First-principles data

DFT-PBEsol gives Ni2Pt2SiGe3 (I4mm, #107) an average volume per atom of 14.0 Å³/atom. PET-OMAD-S (machine-learned potential) predicts that InAl3Hg2Se8 (C2, #5) has an average volume per atom of 25.9 Å³/atom. SevenNet-0+D3(BJ) (machine-learned potential) predicts that SrFI (P4/nmm) has an average volume per atom of 26.6 Å³/atom. DFT-PBE predicts that Cu2As (P4/nmm, #129) has an average volume per atom of 14.5 Å³/atom. In experiments on it, the volume is 14.21 Å³/atom (diffraction). Tersoff (force field) gives Si3C (R3m, #160) an average volume per atom of 14.4 Å³/atom. SevenNet-0 (machine-learned potential) gives Ga2CuLiS4 (Fmm2, #42) an average volume per atom of 19.5 Å³/atom. SevenNet-0 (machine-learned potential) gives Nb2SrBaO6 (P4/mmm, #123) an average volume per atom of 14.0 Å³/atom. WC gives Mg2CuAg3 (R-3m) an average volume per atom of 17.7 Å³/atom. GFN1-xTB (tight binding) gives Al2Ga2InAs2P3 (Cm, #8) an average volume per atom of 22.7 Å³/atom. MACE-MPA-0 (machine-learned potential) predicts that L12 Ni3Pt (Pm-3m) has an average volume per atom of 12.2 Å³/atom. GFN1-xTB (tight binding) gives wurtzite InP (P63mc) an average volume per atom of 26.7 Å³/atom. When InP (F-43m) is measured, the volume is 25.27 Å³/atom (diffraction). DFT-r2SCAN gives Sn3Si3Ge2 (P1, #1) an average volume per atom of 23.7 Å³/atom. PET-OMat-S (machine-learned potential) predicts that thortveitite-type V2Cd2O7 has an average volume per atom of 14.9 Å³/atom. When V2Cd2O7 (P-1) is measured, the volume is 12.79 Å³/atom (296 K, diffraction). DFT (LDA) gives hexagonal LaCl3 (P63/m) an average volume per atom of 24.8 Å³/atom. PET-OMat-S+D3(BJ) (machine-learned potential) gives Ag2CO3 (P2_1/m, #11) an average volume per atom of 12.6 Å³/atom. In the lab, Ag2CO3 (P21/m) shows a volume of 12.57 Å³/atom (diffraction). SevenNet-0 (machine-learned potential) predicts that WCuSrBaO6 (I-4, #82) has an average volume per atom of 13.6 Å³/atom. SevenNet-l3i5 (machine-learned potential) predicts that B8 MgTe has an average volume per atom of 26.7 Å³/atom. Measurements on MgTe (P63mc) find a volume of 32.42 Å³/atom (diffraction). DFT-r2SCAN predicts that In2AgLi2 (R3m, #160) has an average volume per atom of 19.0 Å³/atom. DFT-PBE predicts that Mg2SO (P4/mmm, #123) has an average volume per atom of 14.2 Å³/atom. DFT-r2SCAN predicts that Al3Ir (R-3m, #166) has an average volume per atom of 15.1 Å³/atom. DFT-PBE predicts that InScN2 (P4/mmm, #123) has an average volume per atom of 12.3 Å³/atom. DFT-PBE gives PbSeO3 (P21/m) an average volume per atom of 16.9 Å³/atom. In the lab, it shows a volume of 15.93 Å³/atom (diffraction). CHGNet 0.3.0 (machine-learned potential) gives Fe2Si (P-3m1) an average volume per atom of 10.8 Å³/atom. DFT-PBEsol predicts that MgCdSn2O6 (R3) has an average volume per atom of 12.1 Å³/atom.